Formula & Symmetry & System & Functional & Remark & Result & measured \\
\hline
RhNi₂ & I4/mmm, no. 139 & - & DFT-r2SCAN & - & calculated density 10.30 g/cm³; energy relative to the most stable decomposition products 26 meV per atom; cohesive energy E_c 4.89 eV atom⁻¹; N(E_F) 0.86 per eV per atom & - \\
Ga₂Co₃Mn₃ & Pmmm, no. 47 & - & DFT-r2SCAN & the magnetic order is undecided & largest atomic magnetic moment 3.58 μB; J_s 1.75 T; absolute value of the spin polarization at E_F 22 %; FM stabilisation energy against the most favourable competing order 2 meV per magnetic atom & - \\
Co₃LaGeC & P6/mmm, no. 191 & no spin & DFT-r2SCAN & - & shear elastic modulus 79.2 GPa; modulus of elasticity 207 GPa & - \\
AlInMgTe₄ & I4̄, no. 82 & - & r2SCAN+rVV10 & - & bulk modulus B_0 30 GPa & - \\
Mg₂Cs₃H₇ & I4/mmm, no. 139 & - & DFT-r2SCAN & - & calculated density 3.55 g/cm³; energy relative to the most stable decomposition products 35 meV per atom; cohesive energy E_c 2.13 eV atom⁻¹ & - \\
PtIrLuSi₂ & P4/nmm, no. 129 & (113)-oriented surface & DFT-r2SCAN & - & surface formation energy 1.7 J/m² & - \\
IrSr₄O₆ & R3̄c, no. 167 & - & DFT-HSE06 & - & HSE06 bulk modulus 104 GPa; shear modulus (HSE06) 48 GPa; E (HSE06) 125 GPa & - \\
ZnAl4As4Se & Pmn21 & - & DFT-r2SCAN & - & bulk modulus B_0 73 GPa & - \\
YBaF₅ & C2/c, no. 15 & - & DFT-HSE06 & - & calculated bandgap 9.6 eV & - \\
γ-trititanium pentaoxide & C2/c, no. 15 & - & r2SCAN+U & - & shear elastic modulus 87 GPa; modulus of elasticity 227 GPa & - \\
inverse Heusler CoMn₂Si & F4̄3m, no. 216 & - & r2SCAN+DMFT at 600 K with a fixed double counting & - & magnetic-ion contribution to the states at the poorer edge of the DMFT gap (0 if there is no gap or a wide band sets it) 0.00 % & - \\
Mo2N & I41/amd & - & DFT-PBEsol & - & ΔE_f -0.4 eV atom⁻¹ & formation enthalpy -81.89 kJ/mol (powder, 298 K, combustion calorimetry) \\
V₅Se₈ & C2/m, no. 12 & - & r2SCAN+rVV10 & - & ΔE_f -1.0 eV atom⁻¹ & - \\
Ti4Cr2Ge5 & Ibam & (110) surface & DFT-r2SCAN & - & vacuum work function 5.0 eV & - \\
TaNb3Ni2 & Fmm2 & - & DFT-r2SCAN & - & bulk modulus B_0 210 GPa & - \\
wurtzite boron nitride & - & - & DFT-r2SCAN & - & net magnetization 0.0 μB per atom & - \\
ScMnBi₂O₆ & C2/c, no. 15 & (010)-oriented surface & DFT-r2SCAN & - & surface formation energy 0.9 J/m² & - \\
NaPbScO4 & Pmc21 & - & DFT-r2SCAN & - & ΔE_f -2.2 eV atom⁻¹ & - \\
KCaP & P4/nmm & - & DFT-r2SCAN & - & calculated density 1.95 g/cm³; energy relative to the most stable decomposition products -71 meV per atom; cohesive energy E_c 3.08 eV atom⁻¹ & - \\
ordered CdTe₀.₂Se₀.₈ & I4̄, no. 82 & - & G0W0 from r2SCAN (with r2SCAN's spin-orbit coupling added) & - & minimum vertical band gap from one-shot GW with spin-orbit coupling 1.50 eV; calculated energy difference between the lowest direct and fundamental quasiparticle gaps (G₀W₀ including spin–orbit coupling) 0.00 eV & - \\
Al₅Ni₃Hf₂ & Cmc2₁, no. 36 & - & DFT-r2SCAN & - & volume 15 Å3/atom & - \\
Pb₂MnLu & Pbam, no. 55 & - & DFT-r2SCAN & - & largest atomic magnetic moment 4.03 μB; J_s 0.45 T; absolute value of the spin polarization at E_F 12 %; FM stabilisation energy against the most favourable competing order 19.6 meV per magnetic atom & - \\
BiRbO₂ & C2/c, no. 15 & - & DFT-HSE06 & - & calculated bandgap 3.1 eV & - \\
SnRu₂Ce₂ & Cmmm, no. 65 & - & DFT-r2SCAN & - & volume 22 Å3/atom & - \\